- NaMnSi2O6 clinopyroxene: HSE calculated max. energy gap near EF 3.041 eV, calculated electronic gap between occupied and empty levels 3.041 eV, largest single-site spin moment (m_max) 3.483 Bohr magnetons
- GeBi2Te4 (R-3m), Mg at the Ge position (MgGe), 1 out of 4: HSE calculated max. energy gap near EF 1.187 eV, calculated electronic gap between occupied and empty levels 1.187 eV [experiment: undoped GeBi2Te4 (R-3m): optical gap = 0.23 eV (298 K)]
- chalcopyrite AGSe (I-42d): r2SCAN0 calculated max. energy gap near EF 2.422 eV, calculated electronic gap between occupied and empty levels 2.422 eV [experiment: band gap = 1.8 eV (powder, optical band gap)]
- In3AlP3Sb (Pm), neutral antisite Al on the In sublattice (AlIn) (next to 4 P), 32-atom simulation cell: GW (G₀W₀@r2SCAN) calculated max. energy gap near EF 0.508 eV, calculated electronic gap between occupied and empty levels 0.508 eV